First-principles data

- HfTaNb2C4 [Cmmm], O substituting for C (next to 2 Hf, 2 Nb and 2 Ta), O doping level: 6.25%: LAK N(E) within ~0.4 eV of EF 0.269 states/eV per atom
- VTaC2 [P4/mmm]: SevenNet-0 (machine-learned potential) VRH shear modulus G 106.0 GPa, modulus of elasticity (Hill average) 287.0 GPa, second-order elastic constant C11 454.9 GPa, second-order elastic constant C12 308.2 GPa, second-order elastic constant C13 166.3 GPa, second-order elastic constant C33 783.5 GPa
- W2Cr5 [C2/m], (110)-oriented surface, film thickness 4.0 Å: r2SCAN (remark: doubtful) N(E) within ~0.2 eV of EF 1.024 states/eV per atom
- monoclinic HfO2 [P21/c], (010) surface, 7.8 Å film: r2SCAN theoretical smallest valence-to-conduction band gap at the same k-point 2.349 eV [experiment: bulk HfO2 (monoclinic, P21/c): smallest direct gap = 5.61 eV (powder, 300 K, diffuse reflectance)]
- NaAlSi [P4/nmm], Ga substituting for Al, site fraction 1/8: r2SCAN N(E) within ~0.4 eV of EF 0.124 states/eV per atom
- ordered Si0.5Sn0.5 [P3m1], neutral antisite Si on the Sn sublattice (next to 4 Sn), 24-atom simulation cell, Si-rich chemical potentials: PET-MAD-S 1.6 (machine-learned potential) energy of formation 0.36 eV
- ZnO [F-43m], (110) surface, 8.2 Å film: HSE06@PBE theoretical VBM–CBM gap 2.82 eV [experiment: bulk ZnO (zinc blende, F-43m): band gap = 3.27 eV]
- In3Al3P3Sb2As [P31m], (10-10)-oriented surface, film thickness 12.6 Å: r2SCAN surface energy per unit area 0.33 J/m²
- WMo3S5Se3 [Pm]: optB88-vdW formation energy -0.93 eV/atom
- Si6As5P, 2D sheet: HSE06 (remark: doubtful) VBM depth below vacuum 5.78 eV
- NaMo3S3 [P63/m], (0001)-oriented surface, film thickness 8.9 Å: LDA (remark: doubtful: it includes the strain energy of another functional's geometry) surface energy per unit area 1.27 J/m²
- ilmenite-type magnesium metagermanate [R-3], (0001)-oriented surface, film thickness 4.6 Å: r2SCAN theoretical smallest valence-to-conduction band gap at the same k-point 4.083 eV [experiment: bulk MgGeO3 (Pbca): optical gap = 5.68 eV (polycrystal, 295 K, diffuse reflectance)]
- CaGe2 [P63mc], (11-20) surface, 8.0 Å film: PBE+D3(BJ) conduction band minimum below the vacuum level 3.76 eV
- Mg6ZnO7 [C2/m], neutral missing Mg atom (site 2 of 3), 42-atom simulation cell: HSE06 theoretical largest energy gap near the Fermi level 4.924 eV, theoretical occupied-unoccupied gap 0.000 eV, net spin magnetisation per cell 2 μB, largest single-site spin moment (m_max) 0.374 μB
- rock-salt vanadium carbide, (001)-oriented surface, film thickness 12.3 Å: AM05 WF 4.21 eV [experiment: VC (Fm-3m): work function = 3.85 eV (298 K)]
- ordered Hf0.5Ti0.5O2 [Cm], Nb substituting for Ti (6-fold site), site fraction 1/8: PBE unit cell dimension a 12.90 Å, b 3.916 Å, cell length c 6.829 Å, average distance from the dopant site to its 6 nearest neighbors 2.042 Å, ΔV/V (per-atom volumes) 0.917 %
- In2GaAs2Sb [Imm2], (010)-oriented surface, film thickness 19.3 Å: r2SCAN+D3(BJ) theoretical smallest valence-to-conduction band gap at the same k-point 0.641 eV
- aktashite (Cu6Hg3As4S12), neutral missing As atom (site 2 of 2), 25-atom simulation cell, with respect to the elemental phases: LDA (remark: doubtful: it includes the strain energy of another functional's geometry) energy of formation 1.82 eV
- ordered Ga0.6Al0.4As [Imm2], (100)-oriented surface, film thickness 6.1 Å: HSE06@PBE theoretical smallest valence-to-conduction band gap at the same k-point 1.189 eV [experiment: Ga0.6Al0.4As (alloy, F-43m): band gap = 1.92 eV (film, 296 K, band-edge photoluminescence peak energy, composition by AES)]
- Sc4Ga3AlN8 [Cm]: PET-MAD-S 1.6+D3(BJ) (machine-learned potential) VRH shear modulus G 146.3 GPa, modulus of elasticity (Hill average) 364.6 GPa, frequency of the highest optical mode at Γ in the computed cell 729.9 1/cm, Poisson's ratio (Voigt–Reuss–Hill average) 0.246, longitudinal acoustic velocity (polycrystalline average) 8.926 km/s, polycrystalline transverse sound velocity 5.181 km/s
- stannite Cu2CdSnSe4 [I-42m], Sb substituting for Sn, 1 in 4: PBEsol substitution energy 1.09 eV
- Si6CN7 [P3], far pair: LDA (remark: doubtful: the moment doesn't fit the electron count, so bands are partly filled on this k-mesh) net spin magnetisation per cell 1.5 μB, largest single-site spin moment (m_max) 0.519 μB
- Ge5Si [Imm2], neutral Ge-on-Si antisite, under -0.75% of biaxial strain in the (001) plane, 54-atom cell, Ge-rich: PET-MAD-S 1.6 (machine-learned potential) energy of formation 0.03 eV
- In3PAsSb [P3m1], (11-20)-oriented surface, film thickness 4.3 Å: PBE (remark: doubtful: it includes the strain energy of another functional's geometry) surface energy per unit area 0.34 J/m²
- LiScTe4 [P21/c], P substituting for Te (next to 1 Li, 2 Sc and 1 Te), 1 in 16: PBEsol unit cell dimension a 6.935 Å, b 6.903 Å, cell length c 6.823 Å, average distance from the dopant site to its 4 nearest neighbors 2.593 Å, ΔV/V (per-atom volumes) -2.512 %
- β-silicon nitride, (0001)-oriented surface, film thickness 5.8 Å: PBE+D3 conduction band minimum below the vacuum level 3.82 eV [experiment: Si3N4 (amorphous): electron affinity = 2.1 eV]
- ordered InP0.8As0.2 [Imm2]: SevenNet-0 (machine-learned potential) lowest ω_opt(Γ) (< 0 if imaginary) 54.89 1/cm
- GaBPAs [P3m1], neutral P-on-B antisite, 36-atom cell: r2SCAN N(E) within ~0.4 eV of EF 0.080 states/eV per atom
- In4GaP3Sb2 [R3m]: TPSS (remark: doubtful: it includes the strain energy of another functional's geometry) formation energy -0.07 eV/atom
- gray arsenic: r2SCAN+D3(BJ) unit cell dimension a 3.759 Å, cell length c 10.56 Å, density ρ 5.778 g/cc, mean NN distance 2.516 Å, average distance from As to its 3 nearest neighbors 2.516 Å [experiment: a = 3.76, c = 10.555 Å (powder, 298 K), density = 5.73 g/cm³ (grey, 293 K)]
- Ruddlesden-Popper barium orthoplumbate [I4/mmm], (001)-oriented surface, film thickness 6.6 Å: PBE+D3 (remark: doubtful: it includes the strain energy of another functional's geometry) surface energy per unit area 0.70 J/m²
- Pb4S2SeTe [C2/m]: r2SCAN atomic volume 29.3 Å³/atom